DFT results

Li₂ZnSiO₄ (space group Pmn2₁) | a calculation of effective masses (r2SCAN on HSE06's structure, without spin-orbit coupling) | density-of-states mass of the electrons 0.46 mₑ | density-of-states mass of the holes 6.60 mₑ | mean hole mass 4.68 mₑ | electrons' least distance to the next band, among the states near their edge 2.59 eV | electron mass in the lightest direction 0.41 mₑ | electron mass in the heaviest direction 0.52 mₑ
Ba₅Ga₆O₁₄ (space group Cmc2₁), silicon interstitial | r²SCAN (remark: with the framework broken) | binding energy of one added Si atom -0.99 eV
α-BiB₃O₆ (space group C2) | r²SCAN | density 4.93 g/cm³ | energy above competing phases 12 meV/atom | cohesive energy 6.09 eV/atom; vs experimental value: density 4.9 g/cm³
La₅CuAg₄ (space group P4/mmm) | r²SCAN | energy of formation -0.23 eV/atom
Cs₂AgVS₄ (space group Fddd), (012) face | r²SCAN | surface energy 0.19 J/m2
Zr₁₃Zn₂ (space group P1̄), (112̄) face | r²SCAN | work function 4.03 eV
Hf3ZrC2 (space group R-3m) | r²SCAN | shear modulus 67 GPa | Young's modulus 172 GPa
SrTa2Nb2O6 (space group P4/mmm) | r²SCAN | shear modulus 125 GPa | Young's modulus 314 GPa
C54 TiSi₂ (space group Fddd) | r²SCAN | mean energy of a set of vacancies 2.47 eV
CuHg2GaSe4 (space group I-4), no spin | r²SCAN | energy of formation -0.41 eV/atom
cubic quadruple perovskite CaMn₇O₁₂ | r²SCAN | density 5.14 g/cm³ | energy above competing phases -8 meV/atom | cohesive energy 5.17 eV/atom | states at Fermi level 0.13 per eV per atom
Zr₂Be₂In (space group P4/mbm) | r²SCAN | bulk modulus 115 GPa
tetragonal LaVO₄ | r²SCAN | density 4.62 g/cm³ | energy above competing phases -172 meV/atom | cohesive energy 6.61 eV/atom
Gd₄O₄(BO₃)Cl (space group P2₁/c) | r²SCAN | largest atomic moment 6.86 μB | magnetisation 0.00 T | lead of parallel spins over the best other order -4 meV per magnetic atom
pyrite-type Ir₃Te₈ (space group R3̄) | r²SCAN | shear modulus 55 GPa | Young's modulus 133 GPa
In₂SiTe₆ (space group C2/c) | HSE06 | calculated band gap 1.37 eV
BeTe (space group F-43m) | G0W0 from r2SCAN | calculated band gap by G0W0 3.23 eV; vs experimental value: band gap 2.8 eV
As₂O₃ (space group P2₁) | DD-r2SCANH with spin-orbit coupling | excess of the least direct gap over the band gap by DD-r2SCANH 0.14 eV
Mg8Sn (space group Cmcm) | r²SCAN | volume 22.6 Å³/atom
Zr₃Rh₄Ga₈ (space group Fm3̄m), (110) face | r²SCAN | surface energy 1.47 J/m2
Sr₂PtZn (space group R3m), (0001) face | RPBE | adsorption energy of H by RPBE -0.409 eV | adsorption energy of CO by RPBE -0.45 eV | adsorption energy of H less that of CO by RPBE 0.04 eV
LaPt₂B (space group P6₂22) | r²SCAN | volume 17.8 Å³/atom; vs experimental value: volume 17.38 Å³/atom (diffraction)
Ba4Ge2Te5Se3 (space group P1) | the study of doping limits (r2SCAN+rVV10, against HSE06's band edges) | n-type doping limit below the conduction-band bottom 0.16 eV
LaNb₄O₆ (space group P4/mmm) | r2SCAN, for its lowest face | surface energy 1.17 J/m² | work function 2.40 eV